Simulation summary

DFT (PBE) predicts that LiPt₇ (Fm3̄m, no. 225) has a DOS near E_F (about ±0.2 eV) of 1.150 states/eV per atom.
DFT (PBEsol) predicts that W₂MoCrC₄ (Pmm2, no. 25) (Pmm2 order with 22% unlike pairs) has a calculated band gap of 0.00 eV.
rev-vdW-DF2 gives ordered WS₀.₇₅Se₁.₂₅ (P3m1, no. 156) a calculated band gap of 0.79 eV.
DFT (PBEsol) predicts that ordered Ga₀.₇₅Al₀.₂₅As (Pmm2, no. 25) (+2% biaxial strain in the (100) plane) has a volume of 23.4 Å³ per atom.
DFT (PBEsol) predicts that GaAlAsSb (Pmm2, no. 25) has a Hill shear modulus of 33.72 GPa and a VRH Young's modulus of 84.92 GPa.
DFT (PBE) predicts that LiNbO3-type ZnGeO3 (R3c) has an electron effective mass m* of 0.23 m_0.
HSE06 hybrid DFT gives a sheet of ZrTiSn2S8 (-3% biaxial strain in its plane) a calculated min. direct gap of 0.784 eV.
HSEsol predicts that Y2Al3BN6 (Cm) (at 6 GPa) has a calculated band gap of 3.24 eV.
DFT (PBEsol) predicts that Ni₃Cu₃InBi (Pm, no. 6) has a minimum first-shell distance around In of 2.635 angstrom and a distance from indium to the furthest atom in its first coordination sphere of 2.826 angstrom.
DFT (PBEsol) gives PtNiGe₂ (Pmn2₁, no. 31) (+1% uniaxial strain along [001]) (remark: doubtful: it includes the strain energy of another functional's geometry) an energy relative to the unstrained structure of 2.675 meV atom⁻¹.
rev-vdW-DF2 gives wurtz-stannite Li₂CdSnS₄ a harmonic average of the effective mass of holes over crystal directions of 0.757 m_0.
HSE06 hybrid DFT gives InBN₂ (Pmm2, no. 25) a calculated band gap of 1.36 eV.
GFN1-xTB (tight binding) predicts that cupric chloride (CuCl₂) (Fm3̄m, no. 225) has a volume of 18.9 Å³ per atom. Experiment gives CuCl2 (C2/m) a volume of 21.92 Å³/atom (diffraction).
SevenNet-l3i5 (machine-learned potential) predicts that Zn₃S₂Se (P3m1, no. 156) has a volume of 21.4 Å³ per atom.
PET-OMAD-S (machine-learned potential) predicts that ZrRuPBr (Pmm2) has an E_f of -0.68 eV atom⁻¹.
DFT (PBEsol) predicts that Ni₆Ge₂Si (P6̄, no. 174) has an E_f of -0.44 eV atom⁻¹.
GFN1-xTB (tight binding) gives W₂Mo₂S₇Se (Pm, no. 6) (-2.4% biaxial strain in the (001) plane, other dimensions held) (remark: doubtful: it relaxed to a cell whose proportions differ from the given one's by over 8%) a harmonic average of the effective mass of holes over crystal directions of 0.920 m_0, an energy relative to the unstrained structure of 13.84 meV atom⁻¹ and an average in-plane stress (σ_xx + σ_yy)/2 (tensile > 0) of -5.530 GPa.
DFT (PBEsol) predicts that YSc₂InN₄ (I4/mmm, no. 139) has a calculated min. direct gap of 0.601 eV.
DFT (PBEsol) predicts that elemental tin (Sn) (Imma, no. 74) (-4.5% biaxial strain in the (001) plane, other dimensions held) has a mean nearest-neighbour distance of 2.874 angstrom, a minimum first-shell distance around Sn of 2.874 angstrom and a distance from tin to the furthest atom in its first coordination sphere of 3.374 angstrom.
DFT (PBEsol) predicts that ordered AlP₀.₅As₀.₅ (P4̄m2, no. 115) has a wavenumber of the lowest-lying optical phonon at the Brillouin zone centre (negative if imaginary) of 113.1 cm^-1.
r2SCAN meta-GGA gives In₆WO₁₂ (R3̄, no. 148) (-0.5% uniaxial strain along [1-100]) a volume of 12.4 Å³ per atom. Experimentally, unstrained In6WO12 (R-3) has a volume of 12.19 Å³/atom (diffraction).
LAK predicts that PdAgCuBi (P3m1, no. 156) (on the lattice of PdAgCuIn) (remark: doubtful) has an average Fermi velocity of 8.724 10⁵ m/s.
DFT (PBEsol) predicts that HfZr₂NbO₈ (Pmm2, no. 25) has a distance from hafnium to the furthest atom in its first coordination sphere of 2.063 angstrom.
DFT (PBE) predicts that a two-dimensional crystal of VPBr (+1% biaxial strain in its plane) (remark: doubtful) has an electron spin polarization in an energy window around E_F of -19.82 %.